DFT results

DFT-LDA run on SnCu2Ag (No. 187) finished: DOS within ~0.4 eV of EF = 0.416 states/eV per atom
rigid-ion Morse (force field) run on quartz-type GeO2 finished: atomic volume = 16.6 Å3/atom [measured: volume = 13.53 Å³/atom (diffraction)]
DFT-LDA run on GaInSe2 (No. 6), nanosheet, 2L (remark: doubtful) finished: electron affinity χ = 4.84 eV
rev-vdW-DF2 run on WMoN2 (P3m1) finished: DOS within ~0.4 eV of EF = 0.388 states/eV per atom
DFT-LDA run on Sc3YO6 (No. 146) finished: density ρ = 4.516 g/cm3, mean nearest-neighbour distance = 2.054 Å, unit cell dimension a = 5.376 Å, unit-cell parameter c = 14.09 Å, average distance d_avg from Sc to the 6 nearest atoms = 2.101 Å
PET-OMat-S (machine-learned potential) run on Zn3SSeTe (No. 156), (11-20)-oriented surface, 4.1 Å slab finished: surface energy γ = 0.17 J m-2
r2SCAN+rVV10 run on HfZr3C2N2 (C2) (remark: doubtful: it includes the strain energy of another functional's geometry) finished: mixing energy relative to HfZr3N4 and HfZr3C4 in the I4/mmm structure = -65.62 meV per atom
PBE+SOC run on ReMoS4 (No. 6), nanosheet, 1L nanosheet finished: DOS within ~0.2 eV of EF = 0.500 states/eV per atom
PET-OMat-S (machine-learned potential) run on A15 Mo3Si, neutral interstitial hydrogen atom (H_{i}), 32-atom supercell, Si-rich conditions finished: formation energy E_f = 0.97 eV
revPBE run on rutile MnF2 finished: maximum spin magnetic moment on a single atom = 4.455 μ_B [measured: ordered moment = 5 μB (rutile, for Mn)]
HSE06 hybrid DFT run on GeSi3 (No. 160), (11-20)-oriented surface, d_slab = 7.8 Å, hydrogen termination finished: computed minimum direct energy gap = 1.866 eV
DFT-LDA run on Al4GaIn3 (No. 6) finished: DOS within ~0.4 eV of EF = 0.399 states/eV per atom